{"formula": "MgAu8Al2", "sg": "P-1", "case": "neutral Au vacancy (13-fold site), 33-atom cell", "xc": "hybrid DFT (HSE06)", "density of states within about 0.4 eV of the Fermi level [states/eV per atom]": 0.218}
{"formula": "MgLaCoAl2", "sg": "P4/mmm", "case": "Cu substituting for Co, 1 in 8", "xc": "AM05", "density of states within about 0.4 eV of the Fermi level [states/eV per atom]": 0.440}
{"formula": "AgHg2AlSe4", "sg": "#121", "case": "(100) surface, thickness t = 12.0 Å", "xc": "DFT (r2SCAN)", "ionization potential [eV]": 6.2}
{"formula": "LaMnRuP2", "sg": "#119", "case": "(100) surface, thickness t = 4.0 Å", "xc": "DFT (r2SCAN)", "magnetic moment [μB/atom]": 0.4}
{"formula": "Ca4PdIn", "sg": "#15", "case": "(001) surface, thickness t = 5.6 Å", "xc": "r2SCAN+SOC", "density of states within about 0.2 eV of the Fermi level [states/eV per atom]": 0.661}
{"formula": "Sc3Ga", "sg": "#194", "case": "(10-10) surface, thickness t = 10.7 Å", "xc": "r2SCAN+SOC", "density of states within about 0.2 eV of the Fermi level [states/eV per atom]": 1.434}
{"formula": "Ba6Pd2Zn", "sg": "P-31m", "case": "(11-20) surface, 7.9 Å film", "xc": "DFT (r2SCAN)", "mean distance to the nearest neighbour [Å]": 3.054, "distance between the film's outermost nuclei [Å]": 6.278, "shortest distance between two atoms [Å]": 2.973}
{"formula": "monoclinic Ga2S3", "sg": "#9", "case": "I_S (site 2 of 3), sublattice concentration 1/18", "xc": "hybrid DFT (HSE06)", "remark": "doubtful: it includes the strain energy of another functional's geometry", "substitution energy [eV]": 2.1}
{"formula": "orthorhombic PtSi", "case": "(110) surface, thickness t = 7.6 Å", "xc": "WC", "density of states within about 0.2 eV of the Fermi level [states/eV per atom]": 0.344}
{"formula": "MgGeO3", "case": "(110) film, ~8 Å thick", "xc": "DFT (r2SCAN)", "ionization potential [eV]": 6.6}
{"formula": "Nb5V", "sg": "#12", "case": "Ta_Nb (site 3 of 3), sublattice concentration 1/20", "xc": "HISS", "remark": "doubtful: it relaxed to a cell whose proportions differ from the given one's by over 8%", "density of states within about 0.4 eV of the Fermi level [states/eV per atom]": 1.025}
{"formula": "LiAlSe2", "sg": "I-42d", "case": "Ge substituting for Al, 25% Ge", "xc": "mTASK", "calculated widest gap near the Fermi level [eV]": 2.028, "calculated gap between filled and empty levels [eV]": 0.000, "experiment": "undoped LiAlSe2 (Pna21): band gap 3.6 eV (powder, optical band gap)"}
{"formula": "SrCaSi", "sg": "F-43m", "case": "(110) surface, 12.9 Å film", "xc": "hybrid DFT (HSE06)", "calculated smallest direct gap [eV]": 0.833}
{"formula": "BiInNi2O6", "sg": "R3", "case": "neutral In vacancy, 40-atom cell", "xc": "hybrid DFT (HSE06)", "density of states within about 0.4 eV of the Fermi level [states/eV per atom]": 0.085, "spin polarisation near the Fermi level [%]": -63.07, "net spin moment of the cell [μB]": 7, "largest spin moment on one atom [μB]": 1.614}
{"formula": "YPt2Ge2", "sg": "#129", "xc": "vdW-DF3-opt2", "density of states within about 0.4 eV of the Fermi level [states/eV per atom]": 0.516}
{"formula": "ordered Ba2.5Sr0.5Mg2", "sg": "#123", "case": "Y_Ba (4-fold site), sublattice concentration 1/20", "xc": "r2SCAN+D3(BJ)", "density of states within about 0.4 eV of the Fermi level [states/eV per atom]": 1.009}
{"formula": "MoN", "sg": "#194", "case": "neutral V_Mo (site 1 of 2), N-rich environment, 32 atoms per supercell", "xc": "DFT (LDA)", "remark": "doubtful: it includes the strain energy of another functional's geometry", "formation energy [eV]": 0.4}
{"formula": "ordered Zr0.5Ti0.5N", "sg": "#164", "case": "(10-10) surface, thickness t = 6.3 Å", "xc": "hybrid DFT (HSE06)", "remark": "doubtful", "density of states within about 0.2 eV of the Fermi level [states/eV per atom]": 0.291}
{"formula": "PtS2", "sg": "#227", "case": "neutral V_S, S-rich environment, 24 atoms per supercell", "xc": "DFT (r2SCAN)", "formation energy [eV]": 2.1}
{"formula": "Hg2AlIn7Sb8Te2", "sg": "#6", "xc": "hybrid DFT (HSE06)", "remark": "doubtful: it includes the strain energy of another functional's geometry", "energy of mixing from HgIn4Sb4Te and HgAl4Sb4Te in the R3m structure [meV/atom]": 4.264}
{"formula": "PdIn", "sg": "#12", "case": "neutral Pd_In (next to 5 In and 6 Pd), supercell of 30 atoms", "xc": "r2SCAN+rVV10", "density of states within about 0.4 eV of the Fermi level [states/eV per atom]": 0.378}
{"formula": "rhombohedral NaN3", "case": "(10-10) surface, thickness t = 8.4 Å", "xc": "DFT (LDA)", "ionization potential [eV]": 4.5}
{"formula": "Sb4As2Se3", "sg": "#12", "xc": "SevenNet-l3i5 (machine-learned potential)", "remark": "doubtful: it relaxed to a cell whose proportions differ from the given one's by over 8%", "volume [Å³/atom]": 30}
{"formula": "La2IrPd3Ga4", "sg": "#115", "case": "neutral Pd_i, supercell of 30 atoms", "xc": "DFT-PBEsol", "density of states within about 0.4 eV of the Fermi level [states/eV per atom]": 0.571}
{"formula": "Ba2AuCu3As4", "sg": "#115", "case": "neutral V_As (site 2 of 3), supercell of 40 atoms", "xc": "optB88-vdW", "density of states within about 0.4 eV of the Fermi level [states/eV per atom]": 0.392}
{"formula": "RbCaCl3", "sg": "R3c", "case": "(11-20) surface, 11.3 Å film", "xc": "BEEF-vdW", "ionization potential [eV]": 7.3}
{"formula": "Ba4SbBiO", "sg": "#107", "case": "Te_Sb, sublattice concentration 1/5", "xc": "DFT-PBEsol", "remark": "doubtful", "net spin moment of the cell [μB]": 0.222, "largest spin moment on one atom [μB]": 0.007}
{"formula": "K2NiF4-type Ca2SiO4", "case": "Ni_Ca, dopant: Ni, 25%", "xc": "r2SCAN+rVV10", "net spin moment of the cell [μB]": 2, "largest spin moment on one atom [μB]": 1.601}
{"formula": "Cs2GeSeTe", "sg": "#11", "case": "(010) surface, thickness t = 6.6 Å", "xc": "DFT (r2SCAN)", "electron affinity [eV]": 1.8}
{"formula": "Ni5Cu6", "sg": "#12", "xc": "hybrid DFT (HSE06)", "density of states within about 0.4 eV of the Fermi level [states/eV per atom]": 0.454}
{"formula": "Co3Pd2Ni5", "sg": "Cm", "case": "neutral Ni vacancy (next to 4 Co and 8 Ni), 30-atom cell", "xc": "hybrid DFT (HSE06)", "remark": "doubtful: the cells may be in different spin or electronic states, so their differences needn't come from the stated change", "density of states within about 0.4 eV of the Fermi level [states/eV per atom]": 0.327, "spin polarisation near the Fermi level [%]": -28.98, "net spin moment of the cell [μB]": 32.13, "largest spin moment on one atom [μB]": 2.354}
{"formula": "L12 NbIr3", "case": "Zn_Ir, sublattice concentration 1/24", "xc": "DFT (r2SCAN)", "lattice constant a [Å]": 3.900, "mean distance from the doped site to its 12 nearest neighbours [Å]": 2.772, "change in volume per atom [%]": 0.010}